Mg₄TlSb [#166]; PET-OMAD-S (machine-learned potential); elastic stiffness constant C44: 27.34 GPa; Poisson's ratio (Hill): 0.248; polycrystalline P-wave velocity: 4.088 km/s; isotropic aggregate V_S: 2.367 km/s; Debye temperature Θ_D from the average sound velocity: 265.1 K
W₃MoS₃Se₅ [#8], +1.6% biaxial strain in the (100) plane; GFN1-xTB (tight binding); V/N: 18.8 Å3/atom
WMoS₂Te₂, 2D sheet; GGA-PBE (remark: doubtful: the gap is so narrow that the bands may be crossed or inverted); theoretical bandgap: 0.14 eV
ScInBi2O6 [R3], +6.75% shear strain between [0001] and [11-20]; GGA-PBE (remark: doubtful); hole eff. mass (directional harmonic avg.): 3.914 m₀
InGaN₂ [#156], -1.5% biaxial strain in the (0001) plane; r2SCAN meta-GGA (remark: without LO-TO splitting); highest Γ-point phonon frequency: 677 1/cm
Ti2CN [R-3m], -2% biaxial strain in the (0001) plane; CHGNet 0.3.0 (machine-learned potential); energy relative to the unstrained structure: 9.024 meV per atom; mean in-plane normal stress in the tension-positive convention: -7.376 GPa
HfZrCN [#160]; LAK; density of states within about 0.2 eV of the Fermi energy: 0.226 states/eV per atom
AgBeAs [#194]; GGA-PBEsol (remark: doubtful); lowest zone-centre optic mode frequency (negative when imaginary): 40.71 1/cm
HfSnO4 [Pc], on the lattice of HfTiO4; GGA-PBEsol; mean nearest-neighbour distance: 1.990 Å; ⟨d⟩ from the Sn site to its 5 NNs: 2.004 Å
LaY [P3m1], +2.25% shear strain between [1-100] and [11-20]; r2SCAN meta-GGA; mean nearest-neighbour distance: 3.601 Å; shortest Y–X distance (X in the first shell): 3.557 Å; longest Y bond length in the first coordination shell: 3.734 Å
HfSnSi₂O₈ [#119], -0.5% biaxial strain in the (001) plane; GGA-PBEsol; lattice strain perpendicular to the (001) planes: 0.326 %
Nb₅P₆ [#193]; GGA-PBEsol; density of states within about 0.4 eV of the Fermi energy: 0.442 states/eV per atom
Sr2Ti2Sb2OF2 [I4/mmm], +1% biaxial strain in the (001) plane; RPBE; density of states within about 0.2 eV of the Fermi energy: 0.423 states/eV per atom; energy relative to the unstrained structure: 1.738 meV per atom; mean in-plane normal stress in the tension-positive convention: 1.350 GPa
ZrTi₃Nb₂N₆ [#123], +4.5% uniaxial strain along [100], other dimensions held; r2SCAN meta-GGA; mean nearest-neighbour distance: 2.127 Å; shortest Nb–X distance (X in the first shell): 2.129 Å; longest Nb bond length in the first coordination shell: 2.331 Å
lead titanium oxide (PbTiO₃) [#38]; MACE-MPA-0 (machine-learned potential); lowest zone-centre optic mode frequency (negative when imaginary): 60.27 1/cm
LaMn₅As₃ [#63]; GGA-PBE; total magnetic moment per atom: 0.00 μB/atom
CsCl-type ScAg; GGA-PBEsol; formation energy from the elements: -0.30 eV atom⁻¹; vs experimental value: formation enthalpy = -52.5 kJ/mol, or -0.272 eV/atom
SrNiMnAs₂ [#119]; LAK (remark: doubtful: it includes the strain energy of another functional's geometry); formation energy from the elements: -0.66 eV atom⁻¹
wurtzite indium(III) phosphide, +3% uniaxial strain along [0001]; r2SCAN meta-GGA (remark: without LO-TO splitting); highest Γ-point phonon frequency: 317 1/cm; vs experimental value: unstrained InP (zinc blende, F-43m): highest zone-centre phonon = 305 cm⁻¹ (single crystal, 300 K, Raman scattering)
LaBiAl₂O₆ [#123]; HSE06@PBE; theoretical bandgap: 4.34 eV
Hf₃Si₃N₈ [#174]; GGA-PBE (remark: doubtful); V/N: 13.8 Å3/atom
ScB₅N₆ [#187], on the lattice of AlB5N6; PBE+D3(BJ) (remark: doubtful); density of states within about 0.4 eV of the Fermi energy: 0.091 states/eV per atom
VW₂MoS₈ [#156]; PBE+D3(BJ); V/N: 17.1 Å3/atom
Y₃CF₅ [#189]; GGA-PBEsol (remark: doubtful); hole eff. mass (directional harmonic avg.): 0.571 m₀
NaPb [#221]; GGA-PBE; theoretical bandgap: 0.00 eV
TiVSi₄ [#22], at 3 GPa; GGA-PBE; longest Ti bond length in the first coordination shell: 2.732 Å; ΔV/V_0: -1.856 %
BaRhAgAs₂ [#119], -3% biaxial strain in the (001) plane; GGA-PBEsol; density of states within about 0.2 eV of the Fermi energy: 0.810 states/eV per atom; energy relative to the unstrained structure: 6.486 meV per atom; mean in-plane normal stress in the tension-positive convention: -1.562 GPa
GaAl5P3Sb3 [Cm], +2% uniaxial strain along [010]; PET-OMat-S (machine-learned potential); V/N: 25.6 Å3/atom
HgMnS2 [P3m1]; MACE-MPA-0 (machine-learned potential) (remark: not the ground state); G_Hill: 12.70 GPa; VRH-averaged elastic modulus E: 34.93 GPa; elastic stiffness constant C11: 62.22 GPa; elastic stiffness constant C12: 40.21 GPa; elastic stiffness constant C13: 33.73 GPa; elastic stiffness constant C33: 80.02 GPa
Cu₂HgSiO₄ [#164]; rVV10; total magnetic moment per atom: 0.05 μB/atom
CaPbF₄ [#166], +1% biaxial strain in the (0001) plane; GGA-PBEsol; lowest zone-centre optic mode frequency (negative when imaginary): 85.03 1/cm; relative permittivity ε_r (electronic contribution, averaged over directions): 2.885; long-wavelength index of refraction (isotropic average): 1.698; birefringence Δn (n_e − n_o): -0.003
PtAu [#166]; r2SCAN meta-GGA; formation energy from the elements: 0.02 eV atom⁻¹